DFT results

When beta-manganese monosulfide (space group F-43m, no. 216) is calculated with r²SCAN, Reuss's bound at 300 K, the Reuss bulk modulus at 300 K by r2SCAN is 59.1 GPa. As measured, MnS (alabandite, Fm-3m) has a bulk modulus of 81 GPa (isothermal, static compression).

When ScHfCo₄ (space group F-43m, no. 216) is calculated with r²SCAN, Reuss's bound at 300 K, the Reuss bulk modulus at 300 K by r2SCAN is 152.6 GPa.

We ran r²SCAN, Reuss's bound at 300 K on TaFeCo₄ (space group P3m1, no. 156) and found that its Reuss bulk modulus at 300 K by r2SCAN is 197.6 GPa.

When Hf₆Fe₂₃ (space group Fm-3m, no. 225) is calculated with r²SCAN, Reuss's bound at 300 K, the Reuss bulk modulus at 300 K by r2SCAN is 147.6 GPa.

When Ca6ZrO8 (space group Fm-3m) is calculated with r²SCAN, Reuss's bound at 300 K, the Reuss bulk modulus at 300 K by r2SCAN is 102.8 GPa.

We ran r²SCAN, Reuss's bound at 300 K on Li₄ZnGa₂ (space group R-3m, no. 166) and found that its Reuss bulk modulus at 300 K by r2SCAN is 37.3 GPa.

When ScNb₃O₆ (space group P6₃22, no. 182) is calculated with r²SCAN, Reuss's bound at 300 K, the Reuss bulk modulus at 300 K by r2SCAN is 163.0 GPa.

When Th3P4-type La₃Se₄ is calculated with r²SCAN, Reuss's bound at 300 K, the Reuss bulk modulus at 300 K by r2SCAN is 62.4 GPa.

We ran r²SCAN, Reuss's bound at 300 K on beryl (Be₃Al₂Si₆O₁₈) and found that its Reuss bulk modulus at 300 K by r2SCAN is 181.7 GPa. In the lab, it shows a bulk modulus of 170 GPa (beryl, single crystal, isothermal, single-crystal XRD compression).

When M-gadolinium niobate is calculated with r²SCAN, Reuss's bound at 300 K, the Reuss bulk modulus at 300 K by r2SCAN is 128.4 GPa. As measured, it has a bulk modulus of 164 GPa (powder, high-pressure X-ray diffraction).

We ran r²SCAN, Reuss's bound at 300 K on Mg₆ZnBe₅Si₆O₂₄ (space group P1, no. 1) and found that its Reuss bulk modulus at 300 K by r2SCAN is 138.1 GPa.

We ran r²SCAN, Reuss's bound at 300 K on CaRu₂O₆ (space group P-31m, no. 162) and found that its Reuss bulk modulus at 300 K by r2SCAN is 93.8 GPa.

When LaRhSn (space group P-62m) is calculated with r²SCAN, Reuss's bound at 300 K, the Reuss bulk modulus at 300 K by r2SCAN is 94.7 GPa.

When TlBaO₃ (space group Imma, no. 74) is calculated with r²SCAN, Reuss's bound at 300 K, the Reuss bulk modulus at 300 K by r2SCAN is 96.6 GPa.

We ran r²SCAN, Reuss's bound at 300 K on Tm2BeB3C2 (space group Pmc21) and found that its Reuss bulk modulus at 300 K by r2SCAN is 161.5 GPa.

We ran r²SCAN, Reuss's bound at 300 K on TiO (space group P-62m) and found that its Reuss bulk modulus at 300 K by r2SCAN is 223.7 GPa.

When Mn₂NiBe (space group P4/nmm, no. 129) is calculated with r²SCAN, Reuss's bound at 300 K, the Reuss bulk modulus at 300 K by r2SCAN is 94.4 GPa.

We ran r²SCAN, Reuss's bound at 300 K on Ta3V3C (space group Fd-3m) and found that its Reuss bulk modulus at 300 K by r2SCAN is 229.0 GPa.

When Mg₃Nb₂O₈ (space group C2/m, no. 12) is calculated with r²SCAN, Reuss's bound at 300 K, the Reuss bulk modulus at 300 K by r2SCAN is 111.3 GPa.

When ScMnCo2 (space group Fm-3m) is calculated with r²SCAN, Reuss's bound at 300 K, the Reuss bulk modulus at 300 K by r2SCAN is 124.9 GPa.

We ran r²SCAN, Reuss's bound at 300 K on zircon-type tantalum borate and found that its Reuss bulk modulus at 300 K by r2SCAN is 285.4 GPa.

When CaNiO₃ (space group Cmcm, no. 63) is calculated with r²SCAN, Reuss's bound at 300 K, the Reuss bulk modulus at 300 K by r2SCAN is 166.0 GPa.

We ran r²SCAN, Reuss's bound at 300 K on dinickel boride (space group I4/mcm, no. 140) and found that its Reuss bulk modulus at 300 K by r2SCAN is 260.3 GPa. When it is measured, the bulk modulus is 236.8 GPa (powder, high-pressure X-ray diffraction).

We ran r²SCAN, Reuss's bound at 300 K on CaWN₂ (space group P6₃/mmc, no. 194) and found that its Reuss bulk modulus at 300 K by r2SCAN is 242.3 GPa.

When MoBO₃ (space group R-3c, no. 167) is calculated with r²SCAN, Reuss's bound at 300 K, the Reuss bulk modulus at 300 K by r2SCAN is 180.1 GPa.

When NiZn₂ (space group Cmcm, no. 63) is calculated with r²SCAN, Reuss's bound at 300 K, the Reuss bulk modulus at 300 K by r2SCAN is 134.9 GPa.

We ran r²SCAN, Reuss's bound at 300 K on Li3Ag2F4 (space group P-3m1) and found that its Reuss bulk modulus at 300 K by r2SCAN is 72.4 GPa.

When V₄Mn₃Al (space group R3m, no. 160) is calculated with r²SCAN, Reuss's bound at 300 K, the Reuss bulk modulus at 300 K by r2SCAN is 92.5 GPa.

We ran r²SCAN, Reuss's bound at 300 K on C40 tantalum disilicide and found that its Reuss bulk modulus at 300 K by r2SCAN is 188.3 GPa. In the lab, it shows a bulk modulus of 192.5 GPa (295 K, resonant ultrasound spectroscopy).

When ScAlTeO₆ (space group P312, no. 149) is calculated with r²SCAN, Reuss's bound at 300 K, the Reuss bulk modulus at 300 K by r2SCAN is 171.1 GPa.

When HfTaNi (space group P4/mbm, no. 127) is calculated with r²SCAN, Reuss's bound at 300 K, the Reuss bulk modulus at 300 K by r2SCAN is 173.9 GPa.

We ran r²SCAN, Reuss's bound at 300 K on calcium ferrite-type CaAl₂O₄ and found that its Reuss bulk modulus at 300 K by r2SCAN is 194.8 GPa.